Calculated properties

r2SCAN+rVV10 predicts that the BaSr3CaPt5(010) surface (Cmcm, no. 63) has a work function of 2.12 eV.

r2SCAN predicts that Ruddlesden–Popper Sr3Ti2O7 (I4/mmm, no. 139) has a magnetic moment of 0.00 μB/atom.

r2SCAN predicts that Ta4SiTe4 (Ibam, no. 72) has a volume of 28.1 Å³/atom. In experiments on Ta4SiTe4 (Pbam), the volume is 25.67 Å³/atom (diffraction).

r2SCAN gives aluminum oxide iodide (Pca21, no. 29) an electronic permittivity by r2SCAN of 3.50.

PBE predicts that Zr Σ7(21-30) grain boundary with Au and Cu solutes has a boundary energy of -0.043 J/m², a segregation energy of -0.843 eV per solute, a segregation energy of the least bound solute of -0.865 eV and a boundary expansion of 0.735 Å.

r2SCAN+rVV10 predicts that rocksalt vanadium(IV) carbide has a density of 5.90 g/cm³, an energy above competing phases of 61 meV/atom, a cohesive energy of 6.89 eV/atom and a states at Fermi level of 0.53 per eV per atom. In the lab, it shows a density of 5.77 g/cm³ (face-centred cubic) and a cohesive energy of 7.315 eV per atom (NaCl type).

r2SCAN+rVV10 gives BaAgBi (Pmmn, no. 59) a magnetic moment of 0.00 μB/atom.

TASK gives Ba2YVO6 (Fm-3m, no. 225) a calculated band gap of 2.11 eV.

r2SCAN gives the Ba2PdAu(001) surface (P21/m, no. 11) a surface energy of 0.34 J/m2.

r2SCAN+rVV10 predicts that cubic potassium chlorostannate (Fm-3m, no. 225) has a magnetic moment of 0.00 μB/atom.

r2SCAN predicts that MgNiSn (Pnma, no. 62) has a density of 6.05 g/cm³, an energy above competing phases of -12 meV/atom, a cohesive energy of 3.48 eV/atom and a states at Fermi level of 0.40 per eV per atom.

r2SCAN+rVV10 gives the BaRh2Sb2(103) surface (I4/mmm, no. 139) a surface energy of 0.80 J/m2.

HSE (33% exact exchange) defect energies in mass action predicts that GaAs, doped with 10^20.7 cm⁻³ Be and 10^18.2 cm⁻³ Te, grown at 900 °C with anion share 0.77 has a log10 of the holes per cm³ of 20.46, a log10 of the solubility per cm³ of 19.77 and a supersaturation of 0.411 eV.

r2SCAN predicts that rubidium germanium tribromide (P21/m, no. 11) has an electronic permittivity by r2SCAN of 3.40.

r2SCAN+rVV10 gives CsTlF2 (P21/c, no. 14) a density of 6.53 g/cm³, an energy above competing phases of 36 meV/atom and a cohesive energy of 3.60 eV/atom.

PBE predicts that the (110) surface of LiIrSn4 (I4/mcm) has a surface energy of 0.63 J/m2.

r2SCAN predicts that Li2Ca3Rh7 (R-3m, no. 166) has a density of 6.97 g/cm³, an energy above competing phases of 45 meV/atom, a cohesive energy of 4.28 eV/atom and a states at Fermi level of 0.65 per eV per atom.

HSE06 predicts that LiRhSe2 (R-3m, no. 166) has a calculated least direct gap of 1.80 eV.

r2SCAN gives Na2Ca3S4 (R-3m, no. 166) a density of 2.38 g/cm³, an energy above competing phases of 45 meV/atom and a cohesive energy of 4.27 eV/atom.

PBE gives a surface of HO–Si(O)–Si–SH dimers at a strain of +0.5% a strain and crowding energy of 0.66 eV per dimer and an ionisation energy of 5.05 eV.

HSE06 gives Ba2Ru3ZnP4 (P42/mcm) a calculated band gap of 0.00 eV.

VASP (PBEsol with hybrid band edges) predicts that WS2 (dopant: Ta, doping density: 10^15.8/cm³, growth: 1100 °C at anion share 0.7) has a log10 of the holes per cm³ of 15.44, an acceptor level of 0.203 eV and a supersaturation of -2.04 eV.

r2SCAN gives NASICON-type Na3Sc2(PO4)3 (C2/c, no. 15) a density of 2.91 g/cm³, an energy above competing phases of -4 meV/atom and a cohesive energy of 5.65 eV/atom. In experiments on Na3Sc2(PO4)3 (monoclinic), the density is 2.81 g/cm³.

r2SCAN predicts that the cubic trihafnium tetranitride(100) surface (I-43d, no. 220) has a surface energy of 2.26 J/m2.

HSE (25% exact exchange, 33% in cubic BN) defect energies in mass action gives BAs doped to 10^19.42 cm⁻³ with beryllium, grown at 775 °C in 10^−3 bar of hydrogen with the anion chemical potential a fraction 0.5 of the way from the anion-poor to the anion-rich limit, and subsequently annealed at 575 °C a log10 of the holes per cm³ of 19.42 and a supersaturation of 0.324 eV.

r2SCAN+rVV10 gives K2ZnBr4 (P21/m) a formation energy of -1.60 eV/atom.

r2SCAN+rVV10 gives the CoFe2AsTe5(100) surface (P-1, no. 2) a surface energy of 0.57 J/m2.

the free ion's multiplets gives tetragonal LiErO2 a free f ion's effective moment at 300 K of 9.6 μB.

r2SCAN+rVV10 gives Hg2PtCl7 (P-1, no. 2) a formation energy of -0.74 eV/atom.

DD-r2SCANH with spin-orbit coupling predicts that NaTl2ScF6 (Fm-3m, no. 225) has an excess of the least direct gap over the band gap by DD-r2SCANH of 0.00 eV.

VASP (PBE+U) predicts that carbon in Al12Ga24N36 has a level above the valence edge of 1.136 eV, a DLTS peak temperature of 541 K, a luminescence energy of 2.42 eV and a radiative electron capture coefficient of 0.398 10⁻¹³ cm³/s.

RPBE predicts that the TiMoRu2As2(010) surface (P21/m, no. 11) (remark: on (010), nearest to Ti) has a barrier to splitting gaseous N2 in RPBE of 0.06 eV.